Calculated properties

crystal & symmetry & functional & volume per atom [Å3/atom] & measured \\
\hline
MnB$_4$ (manganese tetraboride) & P2$_1$/c & vdW-DF-cx & 7 & MnB4 (C2/m): volume = 7.33 Å³/atom (diffraction) \\
NbSbO$_4$ & Pna2$_1$ & DFT (LDA) & 13 & volume = 13.47 Å³/atom (diffraction) \\
orthorhombic sodium tetrafluoroborate & - & r2SCAN+D4 & 11 & volume = 12.11 Å³/atom (diffraction) \\
Heusler FeCo$_2$Ge & - & OFR2 & 11 & - \\
K2Au2SnS4 & P-1 & hybrid DFT (HSE06) & 29 & volume = 26.85 Å³/atom (diffraction) \\
orthorhombic gadolinium manganite & - & revPBE & 12 & volume = 11.59 Å³/atom (diffraction) \\
Na6Si3OS8 & P21/c & MS2 & 22 & - \\
α-zirconium & P6$_3$/mmc & r2SCAN+D4 & 23 & volume = 23.28 Å³/atom (diffraction) \\
tetragonal scheelite bismuth vanadate & I4$_1$/a & revPBE+D3 & 13 & BiVO4 (Pbcn): volume = 13.51 Å³/atom (diffraction) \\
Ru2VSi & Fm-3m & revPBE+D3 & 12 & - \\
Fe$_2$Ge$_3$ & P$\bar{4}$c2 & optB88-vdW & 14 & - \\
α-tungsten disilicide & - & vdW-DF2 & 14 & volume = 13.48 Å³/atom (diffraction) \\